Computed values

According to DFT (PBEsol), a C_N center (next to 2 Si) in Hf3Si3N8 (R3) (on 1 of 16 sublattice sites) has a total spin moment per cell of 1 Bohr magnetons and a max. atomic spin moment ms of 0.507 Bohr magnetons.

According to DFT (PBEsol), the Mo2Ga5(100) surface (P4/mbm) (4.6 Å thin film) (remark: doubtful: it includes the strain energy of another functional's geometry) has a specific surface energy of 1.5 J/m².

According to DFT (PBE), a freestanding sheet of WMoO4 (Cm) (1 layer thick) (remark: doubtful: it includes the strain energy of another functional's geometry) has a formation enthalpy of -1.9 eV/atom.

According to DFT (PBEsol), a Ca_Sr center in SrTiO3 (Pm) (on 1 of 6 sublattice sites) has a theoretical largest spacing between adjacent energy levels near the Fermi level of 1.846 eV and a theoretical HOMO-LUMO energy gap ΔEHL of 1.846 eV. When undoped SrTiO3 (perovskite, Pm-3m) is measured, the band gap is 3.25 eV (ellipsometry).

According to HSE06@PBE, a freestanding sheet of BN (P-6m2) (3 ML) has an EA of 0.9 eV. Experiment gives BN (cubic, F-43m) an electron affinity of -0.3 eV.

According to HSE06 hybrid DFT, the (010) surface of Sn2STe (Cm) (6.4 Å film) (remark: doubtful: the step to a band edge, which was taken from another method's bands, may not hold here) has a theoretical Eg (direct) of 0.611 eV.

At the r2SCAN meta-GGA level, Zr2Ti2CN3 (R-3m) shows an a-axis length of 3.148 Å and a c of 30.77 Å.

According to rev-vdW-DF2, a neutral Al_Ti center in TiAl3 (Cmmm) (36-atom simulation cell, Ti-rich chemical potentials) (remark: doubtful: it includes the strain energy of another functional's geometry) has an E_f of 1.4 eV.

According to r2SCAN meta-GGA, the Ga2AlNP2(100) surface (Imm2) (7.3 Å thin film) has a theoretical Eg (direct) of 0.774 eV.

According to DFT (PBEsol), an I_Se center in a sheet of HfSSe (on 1 of 12 sublattice sites) has an a-axis length of 3.654 Å, a thickness d from the bottommost to the topmost atom of 3.379 Å, a mean dopant–neighbour distance over the 3 closest atoms of 2.984 Å and a relative change in area per atom of -0.040 %.

According to DFT (PBE), NbTi3Si4 (Pmmm) has an a-axis length of 3.587 Å, a lattice constant b of 4.409 Å and a c of 7.581 Å.

According to DFT (PBEsol), the (010) surface of Pt3Au2Ag (Amm2) (5.5 Å film) has a specific surface energy of 1.6 J/m².

According to HSE06 hybrid DFT, BaSrZnWO6 (F-43m) has a theoretical band gap Eg of 4.0 eV. Experiment gives BaSrZnWO6 (Fm-3m) a band gap of 3.5 eV (powder, 295 K, diffuse reflectance).

According to r2SCAN meta-GGA, a Pd_Rh center in LaRhSi3 (I4mm) (x_Pd = 20%) has a DOS within ~0.4 eV of EF of 0.316 states/eV per atom.

According to WC, the HfVO4(100) surface (P-42_1m) (4.7 Å thin film) has a work function φ of 4.7 eV.

According to DFT (PBE), a neutral Sb interstitial in GaAl5Sb6 (P3m1) (36-atom cell, from the pure elements) has an E_f of 2.9 eV.